Calculated properties

Co$_{4}$HfZrSi$_{4}$ (P4/mmm), +1.2% uniaxial strain along [110] by PBEsol -> volume 13.1 Å³ per atom
InGa$_{6}$Sb$_{7}$ (Imm2) by PBEsol -> volume 29.4 Å³ per atom
GaAl$_{5}$Sb$_{6}$ (Pmm2) by MACE-MPA-0 (machine-learned potential) -> volume 29.9 Å³ per atom
ordered P$_{2}$Se$_{0.5}$S$_{2.5}$ (Cm), at 2 GPa by PET-MAD-S 1.6+D3(BJ) (machine-learned potential) -> volume 19.1 Å³ per atom
cubic BaTiO$_{3}$ by rigid-ion Morse (force field) -> volume 12.8 Å³ per atom [observed: volume 13.61 Å³/atom (diffraction)]
BaGa2As2 (P21/c), at 1.5 GPa by PBEsol -> volume 24.4 Å³ per atom [observed: BaGa2As2 (P21/c) at ambient pressure: volume 25.62 Å³/atom (200 K, diffraction)]
chalcopyrite CuGaSe$_{2}$ (I$\bar{4}$2d), -0.5% uniaxial strain along [110] by MACE-MPA-0 (machine-learned potential) -> volume 22.7 Å³ per atom [observed: unstrained CuGaSe2 (I-42d): volume 21.76 Å³/atom (293 K, diffraction)]
SnBi2S2Te2 (I-4m2) by PBE -> volume 30.4 Å³ per atom
rhombohedral Sb (R$\bar{3}$m) by PBE+D3 -> volume 31.4 Å³ per atom [observed: volume 30.21 Å³/atom (299 K, diffraction)]
B$_{3}$N$_{2}$P (Imm2), +0.8% uniaxial strain along [100] by GFN1-xTB (tight binding) -> volume 7.8 Å³ per atom
ordered Zr$_{0.5}$Ti$_{0.5}$Si$_{2}$ (Pmmn), +1% biaxial strain in the (010) plane by LDA -> volume 15.1 Å³ per atom
Sn2NbSe3Te3 (P3m1) by optB88-vdW -> volume 27.9 Å³ per atom